Y2Co5Sb2 [P4/mmm]
functional: HSE06 hybrid DFT
density of states within about 0.2 eV of the Fermi energy: 0.275 states/eV per atom
degree of spin polarisation around EF: 10.43 %
max. atomic spin moment ms: 2.165 Bohr magnetons

hexagonal TiZnSn [No. 194], in the unit cell of TiZnAl
functional: r2SCAN meta-GGA
mean nearest-neighbor separation: 2.589 angstrom
mean distance between the tin site and the 3 closest atoms: 2.454 angstrom

tetragonal CuInSnTe4 [No. 82]
functional: HSE06 hybrid DFT
crystal density: 5.768 g/cc
mean nearest-neighbor separation: 2.679 angstrom
unit-cell parameter a: 6.134 angstrom
lattice constant c: 12.36 angstrom
mean distance between the copper site and the 4 closest atoms: 2.632 angstrom

rhombohedral Mn4GaGe3 [No. 146]
functional: OFR2
calculated bandgap energy: 0.00 eV

tetragonal Heusler MnRh2Sb
functional: OFR2
E_form: -0.36 eV/atom

monoclinic Al2Si2S5O [No. 8]
functional: DD-r²SCANH
calculated Eg^dir: 3.706 eV

monoclinic NpSi2 (neptunium disilicide) [No. 15], +3.6% strain along [010], no Poisson relaxation
functional: MACE-MPA-0 (machine-learned potential)
E_strain: 14.14 meV per atom
stress along the uniaxial loading direction (positive for tension): 6.528 GPa

Co4AsP3Te4 [Cm]
functional: TASK
density of states within about 0.4 eV of the Fermi energy: 0.205 states/eV per atom

coesite (silica) [No. 15], +1.6% (010) biaxial strain
functional: N12
effective mass of electrons: 0.51 m₀
experimental value: SiO2 (amorphous): electron mass 0.5 m_e (film, tunnelling effective mass, thermally grown thin oxide, Fowler-Nordheim tunnelling)

triclinic HgGaBr4 [No. 2], +1.5% (001) biaxial strain
functional: GW (G0W0@PBE)
calculated Eg^dir: 4.263 eV

Eu2CuAu3Sn4 [C222], on the lattice of Eu2CuAu3Ge4
functional: DFT (PBEsol)
density of states within about 0.2 eV of the Fermi energy: 0.963 states/eV per atom
degree of spin polarisation around EF: 68.85 %
max. atomic spin moment ms: 6.498 Bohr magnetons

rhombohedral C4Cl3CoO4Si [No. 146], +0.75% uniaxial deformation along [11-20]
functional: DD-PBE0
calculated bandgap energy: 7.45 eV

tetragonal Nb2VPt [No. 131], AFM, alternating (100) planes
functional: r2SCAN meta-GGA
net magnetic moment μ: 0.00 μ_B/atom

monoclinic MnV5B8 [No. 5], -1.5% (100) biaxial strain, out-of-plane dimension fixed
functional: HSE06 hybrid DFT
density of states within about 0.4 eV of the Fermi energy: 0.235 states/eV per atom
degree of spin polarisation around EF: -0.37 %

tetragonal HfZr2Mg3 [No. 139]
functional: DFT (PBEsol)
E_form: 0.15 eV/atom

rhombohedral MgSc2O [No. 166]
functional: DFT (PBEsol)
E_form: -1.55 eV/atom

BiSe2 [C2/m], +0.75% biaxial strain in the (001) plane
functional: r²SCAN+D3(BJ)
largest Se–ligand distance in the first coordination shell: 2.965 angstrom
strain perpendicular to the (001) plane: -0.564 %

trigonal Mo2S2SeTe [No. 156], -3% (0001) biaxial strain
functional: DFT-LDA
effective mass of electrons: 0.50 m₀

TlInCl6 [C2], -2.4% biaxial strain in the (001) plane
functional: HSE06+D3
unit-cell parameter a: 6.397 angstrom
b: 11.07 angstrom
lattice constant c: 6.596 angstrom
crystal density: 3.989 g/cc
mean nearest-neighbor separation: 2.529 angstrom
shortest Cl nearest-neighbour distance: 2.520 angstrom

monoclinic NbO2 (niobium dioxide) [No. 14]
functional: r2SCAN meta-GGA
volume per atom: 11.7 Å^3/atom
experimental value: NbO2 (I41/a): volume 11.72 Å³/atom (diffraction)

rhombohedral BaLaPSe [No. 160]
functional: DD-RSH-CAM
calculated bandgap energy: 1.61 eV

hexagonal CaCu3Si2 [No. 191]
functional: DFT (PBEsol)
volume per atom: 14.8 Å^3/atom

tetragonal RhCu4Ag4 [No. 139]
functional: r2SCAN meta-GGA
unit-cell parameter a: 8.026 angstrom
lattice constant c: 4.007 angstrom
crystal density: 10.15 g/cc
mean nearest-neighbor separation: 2.601 angstrom

tetragonal V3B2 [No. 127]
functional: HSE06 hybrid DFT
density of states within about 0.2 eV of the Fermi energy: 0.221 states/eV per atom